Calculated properties

## cubic rubidium (#229)
RPBE results
theoretical band gap: 0.00 eV
lab value: band gap = 0 eV (a metal, no gap)

## SnCdO2 (P4mm)
HSE06@PBE results
theoretical band gap: 1.01 eV

## tetragonal Fe$_2$Sr$_3$O$_5$I$_2$ (#139)
GGA-PBE results
theoretical band gap: 0.00 eV

## monoclinic indium monoselenide, +2.25% uniaxial strain along [010]
PBE0@PBE results
theoretical band gap: 1.62 eV
lab value: unstrained InSe (phase not stated): band gap = 1.2 eV

## orthorhombic YKOS (#25)
r²SCAN results
theoretical band gap: 2.05 eV

## cubic ordered Sn$_{0.25}$Si$_{0.75}$C (#215), -3.6% uniaxial strain along [111]
LDA results
theoretical band gap: 1.58 eV

## InGa2AlO6 (R3)
GGA-PBE results
theoretical band gap: 2.46 eV

## cubic magnesium oxide (#225)
GW (G0W0@LDA) results
theoretical band gap: 7.15 eV
lab value: band gap = 7.77 eV (reflectance)

## trigonal ZrSSe (#156)
HSEsol results
theoretical band gap: 1.26 eV
lab value: ZrSSe (alloy, P-3m1): band gap = 1.32 eV (optical absorption)

## trigonal ordered Ga$_{0.5}$Al$_{0.5}$N (#156), +1% uniaxial strain along [11-20]
GW (G0W0@PBEsol) results
theoretical band gap: 4.25 eV

## monoclinic antimony telluride (#15)
r²SCAN+D3(BJ) results
theoretical band gap: 0.00 eV
lab value: Sb2Te3 (R-3m): band gap = 0.3 eV (300 K)

## Mg2ZnO3 (I4/mmm), +1.5% biaxial strain in the (001) plane
HSE results
theoretical band gap: 4.24 eV

## cubic iron(III) fluoride (#221), +1.6% biaxial strain in the (001) plane
LDA results
theoretical band gap: 0.00 eV

## Al2PSb (R3m)
HSE06@PBE results
theoretical band gap: 1.04 eV

## alpha-cristobalite GeO2 (P41212), +1.6% biaxial strain in the (110) plane, other dimensions held
PBE+D3(BJ) results
theoretical band gap: 3.14 eV
lab value: unstrained GeO2 (rutile, P42/mnm): band gap = 4.68 eV (10 K, optical absorption)

## cubic aluminum nitride (#225)
GGA-PBEsol results
theoretical band gap: 4.46 eV
lab value: AlN (P63mc): band gap = 6.28 eV

## CaSrHf2O6 (P4/mmm), at 12 GPa
LDA results
theoretical band gap: 3.70 eV

## rhombohedral KLaO$_2$ (#166), at 10 GPa
HSE06+D3(BJ) results
theoretical band gap: 2.49 eV

## tetragonal ordered W$_{0.75}$Mo$_{0.25}$O$_3$ (#75), -3% biaxial strain in the (001) plane, other dimensions held
HSE06@PBE results
theoretical band gap: 2.61 eV

## monoclinic sodium hydroxide (#11)
PBE0@PBE results
theoretical band gap: 5.95 eV

## trigonal AlRhLi$_2$O$_4$ (#164)
HSE results
theoretical band gap: 3.25 eV

## CuPt-ordered InGaSb2 (R3m), +2% biaxial strain in the (11-20) plane
PW91 results
theoretical band gap: 0.00 eV
lab value: unstrained Ga0.5In0.5Sb (alloy, F-43m): band gap = 0.34 eV

## CsCl-type cesium iodide
PBE+SOC results
theoretical band gap: 3.51 eV
lab value: band gap = 6.4 eV

## hexagonal mercury sulfide (#186)
HSE results
theoretical band gap: 0.40 eV
lab value: HgS (α (cinnabar, hexagonal), P3121): band gap = 2.0 eV

## hexagonal ordered Na$_{0.5}$Li$_{0.5}$S (#194)
GGA-PBE results
theoretical band gap: 0.89 eV

## monoclinic CuIrTi$_2$ (#11), on the lattice of Ti2CoCu
rev-vdW-DF2 results
theoretical band gap: 0.00 eV

## orthorhombic Bi$_2$ZnO$_6$ (#31), -1.2% uniaxial strain along [010]
r²SCAN results
theoretical band gap: 0.16 eV
lab value: unstrained Bi2ZnO6 (P42/mnm): band gap = 1.7 eV (powder, optical band gap)

## B2 MnNi (Pm-3m)
AM05 results
theoretical band gap: 0.00 eV
lab value: MnNi (L1_0, P4/mmm): band gap = 0 eV (a metal, no gap)

## AlBN2 (Amm2)
optB86b-vdW results
theoretical band gap: 2.67 eV

## rhombohedral SnZn$_2$SiO$_6$ (#146), +1.2% biaxial strain in the (0001) plane
HSE06@PBE results
theoretical band gap: 3.99 eV

## SrCl2 (Pnnm), on the lattice of CaCl2
GW (G0W0@PBE) results
theoretical band gap: 8.15 eV
lab value: unstrained SrCl2 (Fm-3m): band gap = 7.5 eV

## monoclinic ordered NiGe$_{0.25}$Si$_{0.75}$ (#6), -2.4% biaxial strain in the (001) plane
LDA results
theoretical band gap: 0.00 eV